VRuCu2 (P4/mmm) | r2SCAN meta-GGA | min. optical phonon freq. at Γ (imag. as negative) 164.0 cm^-1
AgCd2InSe4 (I-42m) | r2SCAN meta-GGA | lattice parameter a 6.148 Å | length of lattice vector c 12.05 Å | ρ_calc 5.567 g/cm^3 | mean NN distance 2.624 Å
V4GaGe (P4/mmm), under biaxial strain of +2% in the (001) plane | AM05 | average DOS within approximately ±0.2 eV of the Fermi level 0.834 states/eV per atom | strain energy 10.92 meV per atom | half-trace of the in-plane stress tensor (compression negative) 6.420 GPa
CsRb2Br3 (P-3m1) | GGA-PBEsol (remark: without LO-TO splitting) | highest phonon wavenumber at q = 0 (without LO–TO splitting) 106 cm^-1
Ca2HfZrP4 (P2/m), cell parameters taken from Sr2HfZrP4 | r2SCAN meta-GGA (remark: without LO-TO splitting) | highest phonon wavenumber at q = 0 (without LO–TO splitting) 310 cm^-1
TaO (tantalum monoxide) (R-3m), 8 GPa | HISS | min. optical phonon freq. at Γ (imag. as negative) 258.3 cm^-1
NbRh (P2/m) | r2SCAN meta-GGA | min. optical phonon freq. at Γ (imag. as negative) 72.22 cm^-1
Sc2In3N5 (Imm2) | MACE-MPA-0 (machine-learned potential) | bulk modulus B 115 GPa
BaCaCuGe (R3m) | HSE06 hybrid DFT | calculated band gap Eg 0.0 eV
Sn3S4Se2 (C2/m), -4.5% strain along the [010] axis, no transverse cell relaxation | HSE06+D3(BJ) | calculated band gap Eg 1.1 eV
Cd3HgS4 (Amm2) | DFT-LDA | mean atomic volume 24 Å3/atom
NbTaAl (Imma), cell parameters taken from NbWAl | r2SCAN meta-GGA (remark: without LO-TO splitting) | highest phonon wavenumber at q = 0 (without LO–TO splitting) 536 cm^-1
NaTi2BiO6 (R3) | HSE06+BSE | EB of the lowest-lying direct exciton 0.546 eV | EX (lowest bright state) 3.636 eV | 589 nm refractive index with excitonic contributions included 2.555 [experiment: NaTi2BiO6 (alloy, R3c): refractive index 2.321 (film, transmission fringes)]
Ga2AlAs3 (I-4m2) | TASK | calculated smallest valence-to-conduction band gap at the same k-point 2.041 eV
TiNiCo4 (F-43m) | GGA-PBEsol (remark: without LO-TO splitting) | highest phonon wavenumber at q = 0 (without LO–TO splitting) 420 cm^-1
KRb3Pd2H4 (Amm2), -2.4% [010] uniaxial strain | TASK | calculated smallest valence-to-conduction band gap at the same k-point 2.486 eV
Ca3SiF2 (Cmcm) | PET-MAD-S 1.6 (machine-learned potential) | mean atomic volume 22 Å3/atom
Au5Cu (P-62m) | r2SCAN meta-GGA | formation energy from the elements 0.0 eV atom⁻¹
RbCu2VS4 (Ama2) | optPBE-vdW | mean atomic volume 23 Å3/atom [experiment: volume 22.71 Å³/atom (293 K, diffraction)]
Nb3Zn2In (P4/mmm), cell parameters taken from Hf3Zn2In | HSE06 hybrid DFT | calculated band gap Eg 0.0 eV
Pb2ZnO2I2 (C2/m), on the lattice of Pb2CdO2I2 | GW (G₀W₀@r2SCAN) | calculated smallest valence-to-conduction band gap at the same k-point 3.165 eV
ZrGeO4 (zirconium germanate) (I41md) | M06-SX | calculated band gap Eg 4.4 eV
TaPd2Ni (P4/mmm), under biaxial strain of -1.2% in the (001) plane | WC | net magnetization 0.0 Bohr magnetons per atom
RuAsTe (P21/c) | GGA-PBEsol | min. optical phonon freq. at Γ (imag. as negative) 96.24 cm^-1